Calculated properties

PdCo2IrSi8 in P2/m was studied in GGA-PBE (remark: doubtful: it includes the strain energy of another functional's geometry), where its formation energy referenced to the Cmmm phases of PdCo₃Si₈ and PdIr₃Si₈ equals 10.60 meV per atom. Within optB86b-vdW, a freestanding sheet of ordered GaTe₀.₅Se₀.₅ in P3̄m1 (2 monolayers) is found to have a valence band maximum below the vacuum level of 5.5 eV. The (001) facet of CuTaS₃ in Pnma (17.5 Å thick film) was studied in AM05, where its CBM depth below vacuum equals 5.1 eV. Within r²SCAN, a sheet of alpha-MgCl2 in R-3m (1 layer) is found to have a CBM depth below vacuum of 1.6 eV. Within GGA-PBEsol, the (100) facet of CoCu₂ in I4/mmm (3.7 Å thick film) is found to have a work function φ of 4.5 eV. Si substituting for Ge in B20 RuGe in P213 (1 in 16) was studied in HSE06@PBE, where its calculated largest spacing between adjacent energy levels near the Fermi level equals 0.563 eV and its calculated gap between the highest occupied and lowest unoccupied levels equals 0.563 eV. Experiment gives undoped RuGe (B20 cubic, P213) a band gap of 0.15 eV (ceramic, electrical resistivity). Within HSE, Sc₂AlN₃ in P2₁/m is found to have a calculated VBM–CBM gap of 1.5 eV. Within rev-vdW-DF2, germanium telluride in Ibam is found to have a mean atomic volume of 36 Å³/atom. As measured, GeTe (Fm-3m) has a volume of 26.81 Å³/atom (diffraction). Within GGA-PBEsol, a Ge_Ga center (site 1 of 2) in YScGaN₃ in P3m1 (with 25% germanium) is found to have a unit-cell parameter a of 3.213 Å, a unit cell dimension c of 15.51 Å, a doped-site bond distance d_avg, averaged over the 6 nearest neighbours of 2.150 Å and a change in cell volume per atom of -0.199 %. Within MACE-MPA-0 (machine-learned potential), ordered Cs₀.₅Rb₀.₅CdBr₃ in Fm3̄m is found to have a GH of 11.52 GPa, an E_Hill of 29.65 GPa, a highest Γ-point phonon frequency of the simulation cell of 173.9 1/cm, a Poisson's ratio (Voigt–Reuss–Hill average) of 0.287, an isotropic aggregate VP of 2.994 km/s and a vt (polycrystal) of 1.636 km/s. Co₄IrPtNi₂Si₈ in Cm was studied in GGA-PBE, where its calculated VBM–CBM gap equals 0.0 eV. Within HSE06@PBE, Ga₃P₂As in P3m1 is found to have a calculated lowest direct bandgap of 2.108 eV. Within TASK, an O_F center (1-fold site) in thallium tetrafluoroaluminate in P4/mmm (with 12.5% oxygen) is found to have a total magnetization of the cell of 1 Bohr magnetons and a highest spin moment of any atom of 0.510 Bohr magnetons. A Hᵢ[0] center in matlockite-type barium hydride chloride (pure-element reservoirs, 24-atom supercell) was studied in optB88-vdW (remark: doubtful: it includes the strain energy of another functional's geometry), where its energy of formation equals 1.9 eV. The (110) surface of rock-salt ZnO in Fm-3m (10.7 Å film) was studied in PBE+D3(BJ) (remark: doubtful: it includes the strain energy of another functional's geometry), where its γ_surf equals 1.8 J/m^2. A V_Al[0] center (site 1 of 2) in GaAl₂N₃ in P3m1 (24-atom host supercell) was studied in r²SCAN, where its highest spin moment of any atom equals 0.542 Bohr magnetons.